DFT results

Task: estimate the r2SCAN result for rock-salt ScN (Fm-3m) (remark: without LO-TO splitting).
Answer: highest Γ-point phonon frequency 306 cm⁻¹
Experiment gives ScN (Fm-3m) a highest zone-centre phonon of 340.7 cm⁻¹ (film, spectroscopic ellipsometry).

Q: What does PBEsol give for HfO$_8$TiZr$_2$ (C222) (remark: doubtful)?
A: The hole eff. mass (directional harmonic avg.) is 2.792 m_e.

Task: estimate the revTPSS result for SiSn (Pm-3m).
Answer: near-Fermi-level density of states (DOS, window half-width ≈ 0.2 eV) 0.550 states/eV per atom and ⟨v$_F$⟩ 13.30 10⁵ m/s

Task: estimate the AM05 result for Ge$_2$Ni$_7$Si$_2$ (P3m1) (P = 2 GPa).
Answer: near-Fermi-level density of states (DOS, window half-width ≈ 0.4 eV) 0.511 states/eV per atom

Task: estimate the rev-vdW-DF2 result for GeBi2Te4 (R-3m) (+2% biaxial strain in the (0001) plane, other dimensions held).
Answer: m$_e$* 0.13 m_e

Task: estimate the PBE result for CK$_4$SeZn (R3m) (biaxially strained by -2% in the (0001) plane) (remark: doubtful).
Answer: near-Fermi-level density of states (DOS, window half-width ≈ 0.2 eV) 0.075 states/eV per atom

Task: estimate the PBEsol result for yttrium nitride (P6$_3$/mmc).
Answer: G$_{VRH}$ 52.34 GPa, isotropic Young's modulus in the Voigt–Reuss–Hill (VRH) scheme 139.5 GPa and ν$_{VRH}$ 0.332

Task: estimate the PBE result for titanium dioxide (P6$_2$22).
Answer: lowest optical-branch frequency at the BZ center (negative for an imaginary mode) 16.67 cm⁻¹

Q: What does r2SCAN give for hexagonal WSi2 (P6222)?
A: The lattice constant a is 4.581 angstrom, the unit cell dimension c is 6.613 angstrom, the calculated density is 9.948 g cm⁻³, the average nearest-neighbor distance is 2.564 angstrom and the minimum distance from W to any other atom is 2.577 angstrom.
In experiments on it, a = 4.61, c = 6.415 Å (hexagonal C40) and the density is 10.12 g/cm³ (CrSi2 type (C40), X-ray density).

Task: estimate the r²SCAN+D3(BJ) result for AgNS$_2$ (Imm2) (P = 8 GPa).
Answer: near-Fermi-level density of states (DOS, window half-width ≈ 0.2 eV) 0.425 states/eV per atom and ⟨v$_F$⟩ 4.791 10⁵ m/s

Q: What does LDA give for a two-dimensional (2D) nanosheet of arsenic triselenide (uniaxial Δa/a$_0$ = +1.2%, with a the shortest lattice vector)?
A: The lattice constant a is 3.732 angstrom, the cell length b is 9.197 angstrom, the average nearest-neighbor distance is 2.505 angstrom, the out-of-plane distance between the outermost atoms is 5.628 angstrom, the shortest center-to-vertex distance in the Se coordination polyhedron is 2.421 angstrom and the longest Se–neighbour distance in the first coordination sphere is 2.974 angstrom.

Task: estimate the PBE+D3(BJ) result for BrIMg (P3m1) ([11-20] axis strained uniaxially by +0.8%).
Answer: E$_{strained}$ − E$_{unstrained}$ 0.264 meV per atom and axial stress under uniaxial loading (tensile positive) 0.380 GPa

Q: What does MACE-MPA-0+D3(BJ) (machine-learned potential) give for Al$_2$InN$_5$Sc$_2$ (R3m)?
A: The lowest optical-branch frequency at the BZ center (negative for an imaginary mode) is 104.7 cm⁻¹.

Q: What does LDA give for a two-dimensional (2D) nanosheet of molybdenum disulfide?
A: The E$_{vac}$ − E$_F$ is 5.90 eV.

Q: What does PBE give for wurtzite boron phosphide?
A: The G$_{VRH}$ is 162.8 GPa, the isotropic Young's modulus in the Voigt–Reuss–Hill (VRH) scheme is 365.8 GPa, the single-crystal elastic constant C11 is 402.0 GPa, the single-crystal elastic constant C12 is 56.33 GPa and the single-crystal elastic constant C13 is 22.26 GPa.
As measured, BP (F-43m) has a shear modulus of 136 GPa and a Young's modulus of 324 GPa.

Task: estimate the rigid-ion Morse (force field) result for BaCaZr2O6 (Imm2) (-0.75% uniaxial strain along [100]).
Answer: atomic volume 14.0 Å3/atom

Q: What does rev-vdW-DF2 give for Al$_6$AsN$_5$ (R32) (P = 4.5 GPa)?
A: The lattice constant a is 5.643 angstrom, the unit cell dimension c is 16.72 angstrom, the calculated density is 3.316 g cm⁻³, the average nearest-neighbor distance is 1.874 angstrom and the mean radius of the first coordination shell around the aluminum site is 1.843 angstrom.

Q: What does PBEsol give for AgCa$_2$IO$_6$ (Fm-3m) (remark: without LO-TO splitting)?
A: The highest Γ-point phonon frequency is 632 cm⁻¹.

Q: What does PET-OMat-S (machine-learned potential) give for FePt$_3$ (Pm-3m) (using the Pt$_3$Sn cell parameters)?
A: The G$_{VRH}$ is 48.83 GPa, the isotropic Young's modulus in the Voigt–Reuss–Hill (VRH) scheme is 130.9 GPa, the single-crystal elastic constant C11 is 185.0 GPa, the single-crystal elastic constant C12 is 111.9 GPa, the single-crystal elastic constant C44 is 59.29 GPa and the ν$_{VRH}$ is 0.340.

Q: What does MACE-MPA-0 (machine-learned potential) give for GeSi (P-6m2)?
A: The G$_{VRH}$ is 46.69 GPa, the isotropic Young's modulus in the Voigt–Reuss–Hill (VRH) scheme is 117.8 GPa, the single-crystal elastic constant C11 is 146.1 GPa, the single-crystal elastic constant C12 is 55.52 GPa, the single-crystal elastic constant C13 is 41.01 GPa and the single-crystal elastic constant C33 is 175.1 GPa.

Task: estimate the r2SCAN result for CdMg$_2$O$_8$Zn$_5$ (Cm) (biaxially strained by +1% in the (001) plane).
Answer: lattice constant a 22.05 angstrom, cell length b 3.319 angstrom, unit cell dimension c 5.655 angstrom, calculated density 5.126 g cm⁻³, average nearest-neighbor distance 1.987 angstrom and shortest center-to-vertex distance in the O coordination polyhedron 1.940 angstrom

Task: estimate the GFN1-xTB (tight binding) result for Ge$_5$Sn$_3$ (P3m1) (+1% equibiaxial strain in (0001), other strain components zero).
Answer: E$_{strained}$ − E$_{unstrained}$ 2.440 meV per atom and mean in-plane stress σ$_∥$ (positive = tensile) 1.384 GPa

Q: What does HSE06@PBE give for a two-dimensional (2D) nanosheet of gallium telluride?
A: The IP is 5.25 eV.

Q: What does PW91 give for BaLa$_2$O$_6$Ti (R32)?
A: The computed direct band gap is 2.328 eV.

Q: What does LDA give for cubic lead titanate?
A: The hole eff. mass (directional harmonic avg.) is 0.422 m_e.

Task: estimate the PBEsol result for AlCo$_4$Ta (F-43m).
Answer: near-Fermi-level density of states (DOS, window half-width ≈ 0.2 eV) 1.224 states/eV per atom

Task: estimate the HSE06@PBE result for BiSbTe$_3$ (Cc).
Answer: computed E$_g$ 0.51 eV

Task: estimate the SCAN result for GeO$_4$Si (Cmmm).
Answer: hole eff. mass (directional harmonic avg.) 1.287 m_e

Q: What does r²SCAN+rVV10 give for In$_2$SSe (P-6m2)?
A: The m$_e$* is 0.14 m_e.

Q: What does PBE give for In2AlN3 (P3m1) (+2% biaxial strain in the (0001) plane, other dimensions held)?
A: The E$_{strained}$ − E$_{unstrained}$ is 10.18 meV per atom and the mean in-plane stress σ$_∥$ (positive = tensile) is 5.983 GPa.

Task: estimate the PW91+U result for MnO$_6$Sr$_2$Te (I4/m) (remark: not the ground state; doubtful).
Answer: hole eff. mass (directional harmonic avg.) 0.883 m_e

Q: What does LDA give for MoSeS (C2/m) (-2% biaxial strain in the (100) plane)?
A: The hole eff. mass (directional harmonic avg.) is 0.945 m_e, the E$_{strained}$ − E$_{unstrained}$ is 12.63 meV per atom and the mean in-plane stress σ$_∥$ (positive = tensile) is -5.670 GPa.